With rVV10, we obtain for Pb2CdI6 (P-31m) (at 3 GPa) an average volume per atom of 36.5 Å³/atom.
Calculations on Ba2ZrTiO6 (Fm-3m) (+0.75% uniaxial strain along [111]) with r²SCAN yield an average volume per atom of 13.8 Å³/atom.
Calculations on B2 CaO with MACE-MPA-0+D3(BJ) (machine-learned potential) yield an average volume per atom of 12.3 Å³/atom. Measurements on CaO (Fm-3m) find a volume of 13.97 Å³/atom (293 K, diffraction).
With PET-OMat-S (machine-learned potential), we obtain for SrCaSb4 (P-1) an average volume per atom of 30.9 Å³/atom.
With r²SCAN, we obtain for Hf2SiGe (Amm2) an average volume per atom of 17.4 Å³/atom.
With PET-OMat-S (machine-learned potential), we obtain for Mg5CdZn4Sn2 (I4/mmm) (+2.4% biaxial strain in the (001) plane) an average volume per atom of 20.5 Å³/atom.
Calculations on triclinic Ga$_{3}$AlSe$_{8}$ (No. 1) with r2SCAN+D3(BJ) yield an average volume per atom of 25.8 Å³/atom.
With GGA-PBEsol, we obtain for tetragonal GaSc$_{2}$Y$_{3}$N$_{6}$ (No. 123) an average volume per atom of 12.7 Å³/atom.
With optPBE-vdW, we obtain for 3R graphite (C) an average volume per atom of 9.0 Å³/atom. Experimentally, it has a volume of 8.74 Å³/atom (diffraction).
With PET-OMat-S (machine-learned potential), we obtain for Mg3Pd3In (R-3m) an average volume per atom of 18.6 Å³/atom.
With r²SCAN, we obtain for orthorhombic Ti$_{2}$Sc$_{2}$SiGe (No. 74) an average volume per atom of 18.3 Å³/atom.
Calculations on Sn2AsSe (R-3m) with SevenNet-0 (machine-learned potential) yield an average volume per atom of 25.8 Å³/atom.
With PBEsol+D3, we obtain for rhombohedral Al$_{2}$MgSe$_{4}$ (No. 166) an average volume per atom of 23.6 Å³/atom.
With rMS-RPBEl, we obtain for tetragonal Mo$_{5}$Nb$_{2}$Ta (No. 139) an average volume per atom of 16.3 Å³/atom.
Calculations on rhombohedral AgRbBr$_{2}$ (No. 166) with r2SCAN0+SOC yield an average volume per atom of 31.2 Å³/atom.
Calculations on hexagonal TiCd (No. 187) with r²SCAN yield an average volume per atom of 19.1 Å³/atom. Experimentally, TiCd (P4/nmm) has a volume of 18.88 Å³/atom (diffraction).
With MACE-MPA-0 (machine-learned potential), we obtain for hexagonal Ga$_{2}$Pd$_{4}$ZrSc (No. 187) an average volume per atom of 17.6 Å³/atom.
With PET-OMAD-S (machine-learned potential), we obtain for cubic SrBrCl (No. 216) an average volume per atom of 30.0 Å³/atom.
Calculations on LiYRhSb (F-43m) with GGA-PBEsol yield an average volume per atom of 17.7 Å³/atom.
Calculations on monoclinic CaBaF$_{2}$ (No. 12) with SevenNet-l3i5 (machine-learned potential) yield an average volume per atom of 26.0 Å³/atom.
With SOGGA, we obtain for rhombohedral Ga$_{3}$InP$_{2}$Sb$_{2}$ (No. 160) an average volume per atom of 25.2 Å³/atom.
Calculations on MoIr4Al5 (P4/mmm) with HSEsol yield an average volume per atom of 13.4 Å³/atom.
With PET-OMat-S (machine-learned potential), we obtain for MgMn2P2 (P-3m1) an average volume per atom of 15.4 Å³/atom.
With MACE-MPA-0 (machine-learned potential), we obtain for orthorhombic LiBa$_{2}$O$_{3}$ (No. 71) an average volume per atom of 17.6 Å³/atom.
Calculations on rhombohedral NaGeAs (No. 160) with GGA-PBEsol yield an average volume per atom of 23.4 Å³/atom.
Calculations on rhombohedral ScYO$_{2}$ (No. 166) with LDA yield an average volume per atom of 15.9 Å³/atom.
Calculations on rhombohedral Hg$_{2}$SeTe (No. 160) (+4.5% isotropic strain within the (11-20) plane) with HISS yield an average volume per atom of 33.4 Å³/atom.
Calculations on monoclinic AlGa$_{2}$B$_{3}$N$_{2}$P$_{4}$ (No. 8) with GGA-PBEsol yield an average volume per atom of 13.1 Å³/atom.
Calculations on tetragonal GePb$_{3}$ (No. 122) with r²SCAN yield an average volume per atom of 36.7 Å³/atom.
With r²SCAN, we obtain for W5Al (Cmmm) an average volume per atom of 15.7 Å³/atom.
With rev-vdW-DF2, we obtain for BaPdSbO6 (P312) an average volume per atom of 15.6 Å³/atom.
Calculations on θ-Al2O3 (C2/m) with PET-OMat-S (machine-learned potential) yield an average volume per atom of 9.6 Å³/atom. In the lab, Al2O3 (C2/m) shows a volume of 9.37 Å³/atom (diffraction).